Computed values

PET-MAD-S 1.6 (machine-learned potential) predicts that BaTa2Se5S (space group Cm, #8) (remark: doubtful: the cell and its end members may not have kept one structure) has an E_mix (ref. BaTa2S6 and BaTa2Se6, both C2/m) of 9.041 meV atom⁻¹.
DFT-PBEsol gives UPd2Al3 (space group P6/mmm, #191) (remark: not the ground state) a unit-cell parameter a of 5.312 Å and a lattice parameter c of 4.187 Å. Experiment gives it a = 5.369, c = 4.19 Å (295 K, neutron powder diffraction).
PET-MAD-S 1.6 (machine-learned potential) gives ZrPd5Ag2 (space group I4/mmm, #139) a bulk modulus B of 129 GPa.
GAM predicts that the Sr2ZnPAs(100) surface (space group Cmc21, #36) (t_film = 4.2 Å) has a calculated direct band gap of 0.205 eV.